With PBEsol, we obtain for P incorporated on the S sublattice (P_S) in a sheet of InS (x_P = 25%) (remark: doubtful) a work function of 5.6 eV. Calculations on CdZn3O4 (Cm) with PBEsol yield a calculated smallest direct gap of 0.270 eV. In experiments on CdZn3O4 (alloy, P63mc), the band gap is 2.46 eV (film, near-band-edge luminescence). Calculations on the (001) surface of alpha-MgH2 (P42/mnm) (6.0 Å film) with PBE yield an ionization potential of 5.7 eV. With PBE, we obtain for L12 PtPd3 a Drude plasma energy (mean over directions) of 6.788 eV, a resistivity times mean free path, ρλ (mean over directions) of 4.500 10⁻¹⁶ Ω m² and an energy of mixing from Pd and Pt in the Fm-3m structure of -20.56 meV/atom.